DFT results

crystal, space group, method, remark, formation energy per atom [eV atom⁻¹], experimental value
rhombohedral Al₂SeS, "R3m, rhombohedral", PET-OMAD-S+D3(BJ) (machine-learned potential), -, -0.74, -
rhombohedral titanium bismuth iron oxide TiBiFe₂O₆, "R3, rhombohedral", GGA-PBEsol, doubtful: it includes the strain energy of another functional's geometry, -1.69, -
tetragonal Cu₂PbNP, "P4/mmm, tetragonal", PET-OMat-S (machine-learned potential), -, 0.48, -
cubic intermetallic Ac₂ZnSn, "Fm3̄m, cubic", rSCAN, doubtful: it includes the strain energy of another functional's geometry, -0.48, -
cubic intermetallic AuZnAl, "F4̄3m, cubic", GGA-PBEsol, -, -0.29, -
hexagonal intermetallic PdCo₃, "P6̄m2, hexagonal", GGA-PBEsol, -, 0.09, -
cubic tin germanide SnGe₇, "P4̄3m, cubic", MACE-MPA-0 (machine-learned potential), -, 0.03, -
trigonal lead vanadium telluride Pb₂V₂Te₅, "P3̄m1, trigonal", LDA, doubtful: it includes the strain energy of another functional's geometry, -0.06, -
cubic lead zirconium tin oxide Pb₂ZrSnO₆, "Fm3̄m, cubic", MACE-MPA-0 (machine-learned potential), -, -2.04, -
tetragonal Mg₂SnSiP₄, "I4̄, tetragonal", SevenNet-0 (machine-learned potential), -, -0.38, -
trigonal MoVS₂Se₂, "P3m1, trigonal", LAK, doubtful: it includes the strain energy of another functional's geometry, -0.79, -
hexagonal niobium arsenide Nb₅As₆, "P6₃/mcm, hexagonal", PET-OMat-S (machine-learned potential), -, -0.36, -
Ta2Nb2AsP3, C2, optB86b-vdW, -, -0.90, -
K2GeBr6, P21/c, PBE+D3(BJ), -, -1.32, -
La2NP, R-3m, r²SCAN, -, -1.55, -
fluorite-type NiSi₂, -, r2SCAN+rVV10, -, -0.37, formation enthalpy = -87.7 kJ/mol (thermochemical value of Oelsen and Samson-Himmelstjerna)
tetragonal lithium copper hydride LiCuH₂, "P4/mmm, tetragonal", PBEsol+D3(BJ), -, -0.18, -
rhombohedral hafnium chloride HfCl, "R3̄m, rhombohedral", MACE-MPA-0 (machine-learned potential), doubtful: it includes the strain energy of another functional's geometry, -1.29, -
hexagonal NbSeTe, "P6₃mc, hexagonal", PBE+D3(BJ), -, -0.63, -
cubic intermetallic AuScAg₂, "Fm3̄m, cubic", PET-MAD-S 1.6 (machine-learned potential), -, -0.28, -
tetragonal gallium scandium nitride GaScN₂, "P4/mmm, tetragonal", LDA, -, -1.29, -
cubic magnesium rhenium nitride Mg₄ReN₄, "P4̄3m, cubic", GGA-PBE, doubtful: it includes the strain energy of another functional's geometry, 0.14, -
tetragonal intermetallic HfCo₄Al₈, "I4/mmm, tetragonal", GGA-PBE, -, -0.48, -
monoclinic intermetallic FeCo₂Pt, "P2/m, monoclinic", GGA-PBEsol, -, -0.03, -